{"formula": "hexagonal Ti3GaN2 (titanium gallium nitride)", "sg": "P6_3/mmc", "case": "O at the N position (ON), 1 out of 16", "xc": "r2SCAN meta-GGA", "density of electronic states g(E) within roughly 0.4 eV on either side of the Fermi level [states/eV per atom]": 0.467}
{"formula": "A15 V3Au", "sg": "Pm-3n", "case": "Lu substituting for Au, 1 in 8", "xc": "GGA-PBEsol", "density of electronic states g(E) within roughly 0.4 eV on either side of the Fermi level [states/eV per atom]": 1.354}
{"formula": "Rh4Co", "sg": "R-3m", "case": "(11-20) surface, 4.0 Å film", "xc": "r²SCAN+rVV10", "density of electronic states g(E) within roughly 0.2 eV on either side of the Fermi level [states/eV per atom]": 1.300, "spin polarization around the Fermi energy [%]": -2.92, "largest on-site spin moment [Bohr magnetons]": 2.252}
{"formula": "tetragonal IrO2 (iridium oxide)", "sg": "P4_2/mnm", "case": "Y at the Ir position (YIr), 1 out of 8", "xc": "PET-OMat-S (machine-learned potential)", "ΔE_sub [eV]": -5.94}
{"formula": "tetragonal CuGaSnSe4 (copper gallium tin selenide)", "sg": "I-4", "case": "neutral Ga on the Sn site (GaSn), 35-atom simulation cell, with respect to the elemental phases", "xc": "r2SCAN meta-GGA", "ΔEf [eV]": -0.29}
{"formula": "tetragonal Br1 Cl5 K2 S1", "sg": "I4mm", "xc": "TPSS", "remark": "doubtful: it includes the strain energy of another functional's geometry", "excess enthalpy over a mechanical mixture of Fm-3m K2SCl6 and Fm-3m K2SBr6 [meV atom⁻¹]": 2.988}
{"formula": "TaTiP2", "sg": "Pc", "xc": "r2SCAN meta-GGA", "theoretical density [g cm⁻³]": 7.710, "average nearest-neighbor distance [angstrom]": 2.499, "unit cell dimension a [angstrom]": 4.694, "b-axis lattice constant [angstrom]": 4.693, "cell length c [angstrom]": 6.149, "lattice angle β of the conventional cell [deg]": 112.4}
{"formula": "tetragonal ordered In0.8Al0.2P (100)", "sg": "I-4m2", "case": "slab thickness = 8.2 Å", "xc": "HSE06 hybrid DFT", "computed lowest direct bandgap [eV]": 2.188, "measured": "In0.8Al0.2P (P63mc): band gap 1.8 eV (nanostructure, 300 K, broad cathodoluminescence peak assigned to the shell)"}
{"formula": "rhombohedral Y3Sc5S8 (yttrium scandium sulfide)", "sg": "R-3m", "xc": "r2SCAN meta-GGA", "unit cell dimension a [angstrom]": 7.543, "cell length c [angstrom]": 18.54}
{"formula": "Ti3V2N4", "sg": "C2/m", "case": "(001) surface, 18.6 Å film", "xc": "r2SCAN meta-GGA", "WF [eV]": 3.85}
{"formula": "rhombohedral intermetallic NiAgCu2", "sg": "R-3m", "xc": "r2SCAN meta-GGA", "density of electronic states g(E) within roughly 0.2 eV on either side of the Fermi level [states/eV per atom]": 0.531, "mean Fermi velocity ⟨vF⟩ [10⁵ m/s]": 5.530, "isotropic shear modulus μ (Hill approximation) [GPa]": 52.47, "isotropic Young's modulus in the Voigt–Reuss–Hill (VRH) scheme [GPa]": 141.2, "C11 [GPa]": 247.9, "C12 [GPa]": 117.5}
{"formula": "VCrPd6", "sg": "P4/mmm", "case": "neutral Cr-on-Pd antisite (next to 4 Cr and 8 Pd), 32-atom cell, from the pure elements", "xc": "HSE06 hybrid DFT", "remark": "doubtful: it includes the strain energy of another functional's geometry", "ΔEf [eV]": 0.04}